C4TeS5 (Pc), at 2 GPa; r2SCAN+D3(BJ)-ATM+SOC; atomic volume 18 Å³/atom
Mg2CuAlTe4 (I-42m); hybrid DFT (HSE06); atomic volume 31 Å³/atom
alpha-cristobalite GeO2 (P41212), +0.8% biaxial strain in the (100) plane; MACE-MPA-0+D3(BJ) (machine-learned potential); atomic volume 15 Å³/atom [experiment: unstrained GeO2 (P42/mnm): volume = 9.23 Å³/atom (diffraction)]
AgCuGa3Ni3 (Pmm2), (100)-plane biaxial strain: +1.5%; DFT (r2SCAN); atomic volume 13 Å³/atom
Cu2CoGaSe4 (Fmm2), spins parallel; DFT (PBEsol); atomic volume 20 Å³/atom
Pt5Cu2Al7 (Cmmm), -1.6% biaxial strain in the (001) plane; DFT (r2SCAN); atomic volume 14 Å³/atom
NaAlO2 (P63/mmc); MS2; atomic volume 11 Å³/atom
TiNb3CN3 (P3m1); DFT (r2SCAN); atomic volume 11 Å³/atom
Ag3BiSe4 (Pmm2); DFT (r2SCAN); atomic volume 28 Å³/atom
AlLaNi (C2/m); hybrid DFT (HSE06); atomic volume 21 Å³/atom
BaIrO4Sr (Cmcm); SevenNet-l3i5 (machine-learned potential); atomic volume 15 Å³/atom
Lu3PtRu2 (P4/mmm); DFT (r2SCAN); atomic volume 19 Å³/atom
Ag2CdGeSSe3 (Aem2); DFT (PBEsol); atomic volume 25 Å³/atom
HgS3TeZn3 (R3m), (0001)-plane biaxial strain: -1.6%; Stillinger-Weber (force field); atomic volume 23 Å³/atom
WTiS2Se2 (P3m1); r2SCAN+D3(BJ); atomic volume 20 Å³/atom
TiCo7 (P-6m2), +1.5% biaxial strain in the (0001) plane; DFT (PBEsol) (remark: doubtful); atomic volume 11 Å³/atom
CaH6IrNa (P4/nmm), (001)-plane biaxial strain: +1.6%; CHGNet 0.3.0 (machine-learned potential); atomic volume 11 Å³/atom
RuPt3Al4 (P4/mmm); DFT (r2SCAN); atomic volume 14 Å³/atom
Ge7Si (P-4m2), pressurized to 1.5 GPa; DFT (r2SCAN); atomic volume 22 Å³/atom
La2NiO6V (R-3); DFT (r2SCAN); atomic volume 12 Å³/atom
C12H14MnN4O14 (P-1), pressurized to 1.5 GPa; rVV10 (remark: doubtful); atomic volume 9 Å³/atom [experiment: C12H14MnN4O14 (P-1) at ambient pressure: volume = 9.99 Å³/atom (297 K, diffraction)]
Ba2Co2Rh2As3P (C2), at 4.5 GPa; DFT (r2SCAN); atomic volume 19 Å³/atom
NiAs-type BaO (P63/mmc), (11-20)-plane biaxial strain: -1.6%; r2SCAN+rVV10; atomic volume 20 Å³/atom
BaHfPd2Sb2 (P-3m1); DFT (r2SCAN); atomic volume 25 Å³/atom
Sn3Y (P4/mmm); DFT (LDA); atomic volume 24 Å³/atom
C4CaO4 (I41/amd), uniaxial strain ε = -0.8% along [100]; DFT (r2SCAN); atomic volume 13 Å³/atom
RuIrNi2Al4 (Pmm2); BLYP; atomic volume 14 Å³/atom
pyrite-type N2Pt, (001)-plane biaxial strain: +1.6%; DFT (LDA); atomic volume 9 Å³/atom
Li2TiI6 (P-31m); vdW-DF-C09; atomic volume 30 Å³/atom
B1 CdTe, (111)-plane biaxial strain: +1.5%; vdW-DF3-opt2; atomic volume 28 Å³/atom [experiment: unstrained CdTe (F-43m): volume = 34.01 Å³/atom (diffraction)]
Ba2Cu4Sn3Bi (P-4m2), -1% biaxial strain in the (100) plane; hybrid DFT (HSE06); atomic volume 24 Å³/atom
stannite CdCu2GeSe4, (001)-plane biaxial strain: -2%; DFT (PBEsol); atomic volume 22 Å³/atom